C16H30Si2 (P-1): theory against experiment

Volume: calculated: PET-OMAD-S+D3(BJ) (machine-learned potential) 8.627 Å³/atom; r2SCAN+rVV10 8.94 Å³/atom; HSE06+D3(BJ) 9.231 Å³/atom | expt.: 9.78 Å³/atom (178 K, diffraction)